Simulation summary

formula & symmetry & system & theory & remark & result & measured \\
\hline
wurtzite indium nitride & - & - & revPBE & - & unit-cell edge length a 3.602 angstrom; lattice parameter c 5.822 angstrom & a = 3.54, c = 5.7 Å \\
Mg2Pb & Fm-3m & - & optB88-vdW & - & formation energy from the elements -0.1 eV per atom & formation enthalpy = -12.5 kcal/mol (298 K) \\
CrCl$_{2}$ (chromium(II) chloride) & Pnnm & - & PBE0 & - & calculated band gap 4.7 eV & - \\
C14 LaOs$_{2}$ & - & - & LAK & - & formation energy from the elements -0.1 eV per atom & - \\
CaMg$_{2}$Bi$_{2}$ & P-3m1 & - & HSE06+D3 & - & formation energy from the elements -0.7 eV per atom & - \\
ZnIn2Te4 & I-4 & - & optB86b-vdW & - & unit-cell edge length a 6.174 angstrom; lattice parameter c 12.363 angstrom & a = 6.122, c = 12.24 Å (defect chalcopyrite, 298 K) \\
NiTa$_{2}$O$_{6}$ (nickel tantalate) & P4$_{2}$/mnm & - & r2SCAN0 & - & Θ$_{D}$ 519 K & - \\
Ba$_{3}$ThSe$_{7}$ & Imm2 & structure relaxed with r2SCAN+rVV10 & r2SCAN+rVV10 with independent particles and HSE06's gap, where absorption reaches 1 per μm & - & calculated optical band gap 2.15 eV & - \\
Pt2B & P63/mmc & - & r2SCAN-L & - & formation energy from the elements -0.2 eV per atom & - \\
cubic Laves phase YRh$_{2}$ & - & - & PBE & - & formation energy from the elements -0.7 eV per atom & formation enthalpy = -196 kJ/mol (by direct-synthesis calorimetry) \\
claudetite (arsenic trioxide) & - & - & B3LYP & it relaxed far from the starting structure & calculated smallest direct gap 5.97 eV & band gap = 4.0 eV (monoclinic) \\
Ba$_{2}$Cu$_{3}$O$_{4}$Cl$_{2}$ & I4/mmm & - & r2SCAN+U & - & longitudinal sound speed 4.46 km s⁻¹; transverse sound velocity 2.41 km s⁻¹; Θ$_{D}$ 275 K & - \\
Ba$_{2}$B$_{6}$O$_{9}$(OH)$_{4}$ & P2$_{1}$ & - & r²SCAN & - & calculated smallest direct gap 6.05 eV & - \\
SmNbO4 & C2/c & - & HSEsol & - & unit-cell edge length a 7.067 angstrom; lattice constant b 11.056 angstrom; lattice parameter c 5.075 angstrom; ∠(a, c) 130.79 deg & b = 11.18 Å (powder XRD, on the paper's own axes) \\
rhombohedral lithium niobate & R3c & - & r²SCAN & - & low-frequency dielectric constant 34 & static permittivity = 28 (single crystal, along polar axis) \\
magnesium aluminate spinel & - & - & PBE0 & - & Θ$_{D}$ 857 K & Debye temperature = 884 K (spinel, from elastic constants) \\
KPb$_{2}$Cl$_{5}$ (potassium lead chloride) & P2$_{1}$/c & - & RPBE & the highest polar mode's & TO(Γ) frequency 202 1/cm & - \\
C15 ZrV$_{2}$ & - & - & HSEsol & - & V/N 17 Å³ per atom & volume = 17.09 Å³/atom (diffraction) \\
B2 PdAl & - & - & PBE & - & formation energy from the elements -0.9 eV per atom & PdAl (phase not stated): formation enthalpy = -185 kJ/mol \\
wurtzite-stannite Cu2CdGeS4 & Pmn21 & - & r²SCAN & - & formation energy from the elements -0.5 eV per atom & - \\
monoclinic KClO3 & P21/m & - & rev-vdW-DF2 & - & unit-cell edge length a 4.653 angstrom; lattice constant b 5.585 angstrom; lattice parameter c 6.946 angstrom; ∠(a, c) 108.51 deg & a = 4.657, b = 5.591, c = 7.099 Å (single crystal, single-crystal X-ray diffraction, on the paper's own axes) \\
Mn$_{7}$SiO$_{12}$ & I4$_{1}$/acd & - & r2SCAN+rVV10 & - & μ$_{spin}$(Mn) 4.09 μB & - \\
BaMnO$_{3}$ (barium manganite) & P6$_{3}$mc & - & revPBE+D3 & - & electronic contribution to the dielectric constant 5.68 & - \\
brucite Mg(OH)2 & P-3m1 & - & PBE & - & unit-cell edge length a 3.191 angstrom; lattice parameter c 4.832 angstrom & a = 3.147, c = 4.769 Å (brucite, 299 K, X-ray diffraction) \\